Computed values

Compound & Symmetry & Case & observed & Method & Remark & Result \\
\hline
(1 1 0)-oriented AlCuPtTi surface & F-43m, No. 216 & 8.6 Å film & - & r²SCAN & - & work function 4.41 eV \\
Al₃Ga₂AsSb₄ & P1, No. 1 & phosphorus substituting for antimony (PSb) (site 2 of 4), 1 in 12 & - & mTASK & - & calculated widest gap near the Fermi level 1.377 eV; calculated gap between filled and empty levels 1.377 eV \\
(1 0 0)-oriented Sn₅AuSb₄ surface & I4/mmm, No. 139 & 6.4 Å film & - & SG4 & - & work function 4.34 eV \\
Al₇Nb₅Ta & R3m, No. 160 & - & - & SevenNet-l3i5 (machine-learned potential) & - & transverse speed of sound in a polycrystal 3.019 km/s; elastic Debye temperature 395.7 K \\
(0 1 0)-oriented Ni₅Ge surface & Cmmm, No. 65 & 20.7 Å film & - & HISS & doubtful: it includes the strain energy of another functional's geometry & surface energy 1.20 J/m2 \\
La3Bi2Te & Immm & - & - & r²SCAN+D3(BJ)-ATM+SOC & - & density of states within about 0.2 eV of the Fermi level 0.380 states/eV per atom \\
(11-20)-oriented CoPtGe surface & P3m1, No. 156 & 6.1 Å film & - & r²SCAN & - & calculated band gap 0.00 eV \\
Au2AgSn & P4/mmm & neutral Au-on-Ag antisite, 32-atom cell & - & TM & - & density of states within about 0.4 eV of the Fermi level 0.299 states/eV per atom \\
TiCdTl₂O₄ & I-4, No. 82 & - & - & r²SCAN50+SOC & - & median energy of the optical transitions 9.384 eV \\
Au₄AgCu₃O₈ & Pm, No. 6 & - & - & DFT-LDA & doubtful: it includes the strain energy of another functional's geometry & energy of mixing from AgAuO2 and CuAuO2 in the P21/m structure 20.04 meV/atom \\
(1 0 1)-oriented Sc₆C₂Bi₃ surface & I4/mmm, No. 139 & 8.7 Å film & - & GGA-PBEsol & - & surface energy 1.04 J/m2 \\
ThSi2-type YSi2 & I41/amd & Nb substituting for Si, 1 in 20 & - & r²SCAN+SOC & - & density of states within about 0.4 eV of the Fermi level 0.450 states/eV per atom \\
lanthanum oxyorthosilicate & P2₁/c, No. 14 & - & optical gap = 4.94 eV (undoped, indirect Tauc plot, diffuse reflectance) & HSE & - & calculated widest gap near the Fermi level 6.214 eV; calculated gap between filled and empty levels 6.214 eV \\
GaZn₃Pd₄Ba₂ & P-4m2, No. 115 & neutral native gallium interstitial (Gaᵢ), 30-atom cell, from the pure elements & - & r²SCAN & - & formation energy 0.91 eV \\
Pd₄ZrHf₂As₄ & I-42m, No. 121 & - & - & PBEsol+DMFT & - & largest lasting moment of a d shell in the paramagnet 0.009 μB; largest instantaneous moment of a d shell 0.824 μB \\
Sn₂CdMg₃O₈ & Imm2, No. 44 & neutral cadmium on the magnesium site (CdMg) (4-fold site), 28-atom cell & - & r²SCAN & - & mean outward shift of the defect site's first shell of neighbours 0.120 Å; largest shift of a host atom 0.130 Å \\
HgAg₇Pd₆ & C2, No. 5 & - & - & r²SCAN & doubtful: the cell and its end members may not have kept one structure & energy of mixing from Pd3Ag4 and Pd3Hg4 in the Immm structure -6.157 meV/atom \\
Sc6SnGeS4 & C2/m & - & - & HSE & - & calculated band gap 0.00 eV \\
Ca2MgNi2 & P4/mbm & neutral Mg vacancy, 30-atom cell & - & HSE03 & - & density of states within about 0.4 eV of the Fermi level 0.491 states/eV per atom \\
(0 0 1)-oriented NbTl₂CsTe₄ surface & I-42m, No. 121 & 18.0 Å film & - & GGA-PBEsol & - & electron affinity 3.69 eV \\
AgCuCo₆ & Pmm2, No. 25 & - & - & HSE & doubtful: the cell isn't fully relaxed & formation energy 0.07 eV/atom \\
(1 1 0)-oriented TcCs₂Br₆ surface & Fm-3m, No. 225 & 7.4 Å film & - & r²SCAN+SOC & - & work function 5.51 eV \\
BaMgF4 & Cmcm & - & BaMgF4 (Cmc21): volume = 14.43 Å³/atom (10 K, diffraction) & GGA-PBEsol & - & volume 14.2 Å³/atom \\
Ni₅Si₃ & P6₃/mcm, No. 193 & iron substituting for nickel (FeNi) (8-fold site), 1 in 20 & - & HSE & - & density of states within about 0.4 eV of the Fermi level 0.245 states/eV per atom \\
(1 0 1)-oriented rutile vanadium dioxide surface & - & 11.9 Å film & bulk VO2 (P21/c): band gap = 0.6 eV & HSE03 & - & calculated band gap 0.00 eV \\
TiNbCSn & P-3m1 & neutral Ti-on-Nb antisite, 32-atom cell, from the pure elements & - & PET-OMat-S (machine-learned potential) & - & formation energy -0.63 eV \\
TiZr₃Te₈ & R-3m, No. 166 & two-dimensional structure, 1 layer & - & r²SCAN+D3(BJ) & - & cleavage energy 0.33 J/m2 \\
(0 0 1)-oriented MoTi₂ surface & I4/mmm, No. 139 & 4.7 Å film & - & r²SCAN & - & density of states within about 0.2 eV of the Fermi level 1.324 states/eV per atom \\
AlGa₅Sb₆ & Pm, No. 6 & neutral antimony vacancy (VSb) (site 6 of 6), 24-atom cell & - & r²SCAN & - & mean outward shift of the defect site's first shell of neighbours -0.117 Å; largest shift of a host atom 0.603 Å \\
ilmenite-type zinc metatitanate & R-3, No. 148 & hafnium substituting for zinc (HfZn), 12.5% Hf & - & GGA-PBEsol & - & net spin moment of the cell 2 μB; largest spin moment on one atom 0.226 μB \\
AlCuLaSi₂ & I-4m2, No. 119 & - & - & PET-OMat-S (machine-learned potential) & - & volume 18.2 Å³/atom \\
In₄CuPd & P4/mmm, No. 123 & - & - & GGA-PBEsol & - & volume 20.9 Å³/atom \\